DFT results

| formula | symmetry | experiment | theory | result |
|---|---|---|---|---|
| alpha-B6O | - | shear modulus 204 GPa, Young's modulus 484 GPa (polycrystal, 99% dense, pulse-echo ultrasound) | r2SCAN0 | rigidity modulus μ of the isotropic aggregate 230 GPa; isotropic Young's modulus 526 GPa; isotropic Poisson ratio ν 0.145; stiffness matrix element C11 645 GPa; stiffness matrix element C12 133 GPa; stiffness matrix element C13 48.7 GPa |
| AlNb2C MAX phase | - | shear modulus 117 GPa, Young's modulus 286 GPa (polycrystal, ultrasonic speeds of sound), Poisson's ratio 0.21 (polycrystal, ultrasonic speeds of sound) | DFT (r2SCAN) | rigidity modulus μ of the isotropic aggregate 120 GPa; isotropic Young's modulus 296 GPa; isotropic Poisson ratio ν 0.234; stiffness matrix element C11 327 GPa; stiffness matrix element C12 106 GPa; stiffness matrix element C13 123 GPa |
| pyrochlore Ti2Y2O7 | Fd-3m | C11 329.5 GPa (single crystal, resonant ultrasound spectroscopy) | vdW-DF2 | rigidity modulus μ of the isotropic aggregate 95.7 GPa; isotropic Young's modulus 243 GPa; isotropic Poisson ratio ν 0.269; stiffness matrix element C11 318 GPa; stiffness matrix element C12 104 GPa; stiffness matrix element C13 104 GPa |
| omega-WB2 | - | - | SCAN | rigidity modulus μ of the isotropic aggregate 229 GPa; isotropic Young's modulus 562 GPa; isotropic Poisson ratio ν 0.226; stiffness matrix element C11 623 GPa; stiffness matrix element C12 155 GPa; stiffness matrix element C13 208 GPa |
| Sn5Cu6 | C2/c | shear modulus 35.9 GPa (ultrasonic pulse-echo), Young's modulus 94.4 GPa (ultrasonic pulse-echo), Poisson's ratio 0.31 (ultrasonic pulse-echo) | RPBE | rigidity modulus μ of the isotropic aggregate 32.0 GPa; isotropic Young's modulus 83.5 GPa; isotropic Poisson ratio ν 0.306; stiffness matrix element C11 123 GPa; stiffness matrix element C12 49.5 GPa; stiffness matrix element C13 47.1 GPa |
| Mg7Si4O16H2 | C2 | - | MS2 | rigidity modulus μ of the isotropic aggregate 94.5 GPa; isotropic Young's modulus 233 GPa; isotropic Poisson ratio ν 0.235 |
| AgYbGe | P-62m | C11 61.8 GPa (ZrNiAl type, single crystal, 4.2 K, ultrasonic phase comparison) | rev-vdW-DF2 | rigidity modulus μ of the isotropic aggregate 33.6 GPa; isotropic Young's modulus 87.6 GPa; isotropic Poisson ratio ν 0.302; stiffness matrix element C11 109 GPa; stiffness matrix element C12 48.2 GPa; stiffness matrix element C13 62.4 GPa |
| rock-salt LiCl | Fm-3m | shear modulus 19.23 GPa (rock salt, 295 K, Hill average of measured single-crystal constants, ultrasonic pulse), Young's modulus 47.97 GPa (NaCl structure, polycrystal, 298 K, Voigt-Reuss-Hill average of single-crystal constants, from single-crystal elastic constants), Poisson's ratio 0.217 (rock salt, 300 K, Hill average of measured single-crystal constants, ultrasonic pulse), C11 49.4 GPa (single crystal, 300 K), C12 22.8 GPa (single crystal, 300 K) | vdW-DF2 | rigidity modulus μ of the isotropic aggregate 19.6 GPa; isotropic Young's modulus 49.0 GPa; isotropic Poisson ratio ν 0.250; stiffness matrix element C11 49.9 GPa; stiffness matrix element C12 24.0 GPa; stiffness matrix element C13 24.0 GPa |